According to r2SCAN, Mg$_2$Pb$_2$SnS$_5$ in R3m, no. 160 (+2.4% [0001] uniaxial strain, lateral dimensions fixed) has a mean nearest-neighbour distance of 2.794 Å, a shortest Sn–X distance (X in the first shell) of 2.898 Å and a longest Sn bond length in the first coordination shell of 2.936 Å.
According to BLYP, ScAlRh$_2$ in Immm, no. 71 has a density of states within about 0.4 eV of the Fermi energy of 0.251 states/eV per atom.
According to r2SCAN+D3(BJ), BaB$_2$GeO$_6$ in R-3, no. 148 has a lowest Γ-point phonon frequency excluding acoustic modes (imaginary reported as negative) of 108.2 cm^-1, an average electronic part of the relative permittivity of 3.102, a direction-averaged n(0) of 1.761 and a signed birefringence (n$_ε$ − n$_ω$) of -0.092.
According to HSE06, B5N3PAs in Imm2 (+0.75% shear strain between [001] and [100]) has a calculated band gap of 1.2 eV.
At the PBEsol level, IrPd$_3$ in Pm-3m, no. 221 shows a Debye temperature Θ$_D$ from the average sound velocity of 353.1 K.
According to GW (G0W0@r2SCAN), AsNO in Cc, no. 9 has a calculated band gap of 4.9 eV.
According to HSE06, In$_4$HgSeTe$_2$ in P2/m, no. 10 (4 GPa) (remark: doubtful: differences from other cells or methods may come from unequal k-meshes, smearings or other settings) has a density of states within about 0.2 eV of the Fermi energy of 0.322 states/eV per atom.
In the lab, MgZn2O3 (alloy, P63mc) shows a band gap of 3.99 eV (film, optical transmission). According to HSE06, MgZn$_2$O$_3$ in P3m1, no. 156 has a calculated direct gap E$_g$,dir of 2.840 eV.
At the MS1 level, CuAgBa2As2 in P-6m2, no. 187 shows a density of states within about 0.2 eV of the Fermi energy of 0.066 states/eV per atom.
At the r2SCAN level, TaAu in P4/nmm, no. 129 shows a mean atomic volume of 18 Å3/atom.
At the r2SCAN level, KAg$_2$VO$_4$ in I-42m, no. 121 shows a lowest Γ-point phonon frequency excluding acoustic modes (imaginary reported as negative) of 19.93 cm^-1.
At the r2SCAN+D3(BJ) level, Li$_3$SbSe$_2$S$_2$ in Fmm2, no. 42 shows a mean atomic volume of 23 Å3/atom.
According to PBEsol, Mg2NiO3 in P-3m1 has a mean atomic volume of 9 Å3/atom.
At the r2SCAN level, CsRb2TlCl4 in P2/m shows a mean atomic volume of 37 Å3/atom.
At the HISS+SOC level, SrLa$_2$S$_2$F$_4$ in I4/mmm, no. 139 shows a mean atomic volume of 18 Å3/atom.
At the PET-OMat-S (machine-learned potential) level, CsRbCaCl$_4$ in I4mm, no. 107 (under biaxial strain of -1.2% in the (001) plane) shows a total energy per atom referenced to zero strain of 1.335 meV atom⁻¹ and an average in-plane stress (σ$_{xx}$ + σ$_{yy}$)/2 (tensile > 0) of -0.514 GPa.
According to PBEsol, In4NPSb2 in I-4 has a mean atomic volume of 26 Å3/atom.
At the PBEsol level, Ag$_5$Se in P-62m, no. 189 shows a basal-plane ρ$_e$-ph at 300 K of 25.89 μΩ cm, a phonon resistivity ρ$_{ph}$ parallel to c at T = 300 K of 13.39 μΩ cm, an electron-phonon coupling strength λ of 0.225 and a mean free path of electrons at 300 K of 14.86 nm.
According to PBEsol, In$_4$GeO$_8$ in C2/m, no. 12 has a bulk modulus B$_0$ of 70 GPa.
According to HSE06, HfW$_2$S$_2$Se$_4$ in P3m1, no. 156 has a calculated band gap of 0.0 eV.
As measured, SrFeO3 (Pm-3m) has an ordered moment of 2.96 μB (cubic perovskite, single crystal, for Fe, 2 K, single-crystal neutron diffraction). According to PBEsol, cubic perovskite strontium ferrate(IV) has a density of states within about 0.4 eV of the Fermi energy of 0.240 states/eV per atom, a spin polarization P close to the Fermi level of -33.42 % and a maximum spin magnetic moment on a single atom of 2.676 Bohr magnetons.
According to r2SCAN, Zr$_3$NbN$_4$ in Pmm2, no. 25 has an electron-phonon coupling strength λ of 0.562 and a mean free path of electrons at 300 K of 4.767 nm.
At the rVV10 level, ZrSn$_2$S$_3$Se$_3$ in P3m1, no. 156 (-0.75% [11-20] uniaxial strain) (remark: without LO-TO splitting) shows a top zone-centre optical mode of 308 cm^-1.
According to r2SCAN, Pt$_5$Au in P4/mmm, no. 123 has a mean atomic volume of 16 Å3/atom.